Calculated properties

Q: What does PBEsol give for a neutral O vacancy (next to 6 Mg) in Mg3ZnO4 (Pm-3m) (32-atom cell)?
A: The average displacement of first-nearest-neighbor atoms away from the defect site is 0.017 Å and the largest host-atom relaxation distance is 0.017 Å.

Q: What does MACE-MPA-0 (machine-learned potential) give for neutral antisite Si on the W sublattice (Si_W) in C11b tungsten disilicide (Si-rich environment, 27 atoms per supercell)?
A: The energy of formation is 3.08 eV.

Task: estimate the PBE result for a sheet of GeSb2Se2Te2 (remark: doubtful).
Answer: conduction band minimum below the vacuum level 4.15 eV

Task: estimate the PBE result for cubic sodium lithium chloride (Na3LiCl4) (P-43m, no. 215).
Answer: εs 4.1

Q: What does PBE give for rhombohedral Hg3Zn2Se2Te3 (R3m, no. 160)?
A: The unit-cell edge length a is 4.452 Å, the unit-cell edge length c is 54.80 Å, the density ρ is 6.743 g/cm³, the average nearest-neighbour interatomic distance is 2.672 Å and the minimum nearest-neighbour distance is 2.484 Å.

Q: What does PBEsol give for a (110) slab of tetragonal hafnium zirconium niobium nitride (HfZrNbN3) (I4mm, no. 107) (4.5 Å thick film)?
A: The work function φ is 2.95 eV.

Task: estimate the PBEsol result for zinc-blende MgSe (F-43m).
Answer: harmonic average of the effective mass of holes over crystal directions 0.492 mₑ and maximum phonon frequency at Γ (simulation cell) 314.8 cm-1

Q: What does mBJ give for AlGa4As5 (I-4)?
A: The calculated width of the largest electronic gap close to EF is 1.806 eV and the calculated energy of the lowest unoccupied state relative to the highest occupied state is 1.806 eV.
Experimentally, Al0.2Ga0.8As (alloy, F-43m) has a band gap of 1.7 eV (film, host layers of quantum well solar cell).

Q: What does rev-vdW-DF2 give for a 2D sheet of monoclinic Bi2SbGaTe6 (Cm, no. 8) (1L) (remark: doubtful)?
A: The conduction band minimum below the vacuum level is 5.00 eV.

Task: estimate the PET-OMat-S+D3(BJ) (machine-learned potential) result for InAl2N3 (P3m1).
Answer: atomic volume 12.1 Å³ per atom

Task: estimate the r2SCAN result for a (0001) slab of trigonal Co-Ni compound CoNi2 (P-3m1, no. 164) (18.0 Å thick film) (remark: doubtful: it includes the strain energy of another functional's geometry).
Answer: surface energy per unit area 1.94 J/m2

Task: estimate the HSE06@PBE result for a (10-10) slab of wurtzite SiGe (P6_3mc, no. 186) (6.8 Å film with H-terminated surfaces).
Answer: calculated band gap 1.71 eV
Experimentally, Si0.5Ge0.5 (alloy, amorphous) has an optical gap of 1.43 eV (film, hydrogenated a-Si,Ge:H, about 50 at.% Ge, magnetron sputtered, Tauc plot).

Task: estimate the MACE-MPA-0 (machine-learned potential) result for a (010) slab of orthorhombic magnesium zinc oxide (MgZn2O3) (Imm2, no. 44) (9.7 Å thick film).
Answer: surface energy per unit area 0.94 J/m2

Q: What does PBEsol give for the (010) surface of Cd5SeTe4 (R3m) (6.9 Å film)?
A: The valence band maximum below the vacuum level is 5.36 eV.

Task: estimate the PBEsol result for tetragonal MnSn2 (manganese distannide) (I4/mcm, no. 140).
Answer: atomic volume 18.7 Å³ per atom
In experiments on it, the volume is 20.13 Å³/atom (diffraction).

Q: What does SevenNet-l3i5 (machine-learned potential) give for a substitutional B impurity at the N site (B_N) in tetragonal Zr3CN2 (I4/mmm, no. 139) (site fraction 1/10)?
A: The energy of substitution is 2.03 eV.

Q: What does r2SCAN give for a substitutional Mn impurity at the Mg site (Mn_Mg) (next to 2 Se and 2 Te) in tetragonal Mg3SeTe2 (I-4m2, no. 119) (x_Mn = 6.67%)?
A: The unit-cell edge length a is 4.450 Å, the unit-cell edge length c is 18.74 Å, the average of the 4 shortest interatomic distances from the doping site is 2.662 Å and the volumetric strain based on volume per atom is -0.318 %.

Q: What does PBEsol give for tetragonal strontium hafnium bismuth antimonide (SrHfBi2Sb4) (P4/mmm, no. 123)?
A: The formation energy from the elements is -0.25 eV per atom.

Q: What does EAM (force field) give for Ti2TaW3 (P3m1) (remark: without LO-TO splitting)?
A: The highest-frequency Γ mode without LO–TO splitting is 311 cm-1.

Q: What does PBE0@PBE give for the (100) surface of GeSiN2O (P21) (9.7 Å film)?
A: The conduction band minimum below the vacuum level is 3.12 eV.

Q: What does rSCAN give for a 2D sheet of In5GaTe3Se3?
A: The conduction band minimum below the vacuum level is 4.10 eV.

Task: estimate the r2SCAN result for a neutral H interstitial in Zr2Fe (I4/mcm) (24-atom cell).
Answer: largest host-atom relaxation distance 0.040 Å

Task: estimate the MACE-MPA-0 (machine-learned potential) result for monoclinic rhenium tungsten molybdenum oxide (ReWMoO9) (P2/m, no. 10).
Answer: atomic volume 15.5 Å³ per atom

Task: estimate the PBEsol result for a neutral Si-site vacancy (V_Si) (site 2 of 6) in rhombohedral Ge4Si3 (R3m, no. 160) (Ge-rich environment, 42 atoms per supercell) (remark: doubtful).
Answer: energy of formation 2.53 eV

Task: estimate the GFN1-xTB (tight binding) result for a neutral Ge self-interstitial (Ge_i) in monoclinic SnSi4C2Ge3 (Cm, no. 8) (30-atom supercell).
Answer: near-Fermi-level density of states (DOS, window half-width ≈ 0.4 eV) 0.102 states/eV per atom

Task: estimate the HSE06 result for a neutral P self-interstitial (P_i) in triclinic AlGa3PAs2Sb (P1, no. 1) (32-atom supercell).
Answer: calculated width of the largest electronic gap close to EF 0.844 eV, calculated energy of the lowest unoccupied state relative to the highest occupied state 0.844 eV, total spin moment per cell 1 μB and highest spin moment of any atom 0.253 μB

Q: What does PBE give for a neutral O self-interstitial (O_i) in orthorhombic AlNbO4 (aluminum niobate) (Pnc2, no. 30) (48-atom supercell)?
A: The calculated width of the largest electronic gap close to EF is 3.094 eV and the calculated energy of the lowest unoccupied state relative to the highest occupied state is 3.094 eV.

Q: What does HSE06@PBE give for cubic hafnium tin oxide (Hf3SnO8) (P-43m, no. 215)?
A: The calculated width of the largest electronic gap close to EF is 5.498 eV and the calculated energy of the lowest unoccupied state relative to the highest occupied state is 5.498 eV.

Task: estimate the r²SCAN+D3(BJ)-ATM result for Ge substituting for Ga (next to 2 As and 2 P) in Ga4P3As (Amm2) (1 in 16).
Answer: energy of substitution 1.89 eV

Task: estimate the revPBE result for triclinic Fe2SbAsS2 (P-1, no. 2) (remark: doubtful: it includes the strain energy of another functional's geometry).
Answer: formation energy from the elements -0.27 eV per atom

Q: What does PBEsol give for a substitutional Nb impurity at the vanadium site (Nb_V) in tetragonal titanium vanadium oxide (TiVO4) (P-42_1m, no. 113) (site fraction 1/4)?
A: The unit-cell edge length a is 4.598 Å, the unit-cell edge length c is 5.837 Å, the average of the 6 shortest interatomic distances from the doping site is 1.974 Å and the volumetric strain based on volume per atom is 2.775 %.

Task: estimate the r2SCAN result for a 2D sheet of monoclinic germanium phosphide (2-layer).
Answer: valence band maximum below the vacuum level 5.35 eV